PBE run on La2Au4AgPb in R-3m, #166, (10-10)-plane biaxial strain: -3% finished: volume = 23.8 Å³/atom
LDA run on V2S5 in Cmmm, #65, initial space group P2/m finished: volume = 20.5 Å³/atom
MACE-MPA-0 (machine-learned potential) run on MoAg in Pm-3m, #221 finished: volume = 17.1 Å³/atom
PET-MAD-S 1.6 (machine-learned potential) run on LaPbAlNbO6 in F-43m finished: volume = 12.0 Å³/atom
r2SCAN run on zinc blende HfC in F-43m, #216 finished: volume = 15.9 Å³/atom
PBE run on LiZnP in F-43m, +1% biaxial strain in the (001) plane finished: volume = 16.0 Å³/atom; vs experiment: unstrained LiZnP (F-43m): volume 16.08 Å³/atom (diffraction)
PET-MAD-S 1.6 (machine-learned potential) run on Li2AgSb in Cmcm, +1.6% biaxial strain in the (001) plane finished: volume = 21.2 Å³/atom; vs experiment: unstrained Li2AgSb (F-43m): volume 17.83 Å³/atom (diffraction)
CHGNet 0.3.0 (machine-learned potential) run on MgCd3Zn4O8 in P3m1, #156, (0001)-plane biaxial strain: +2.25% finished: volume = 14.4 Å³/atom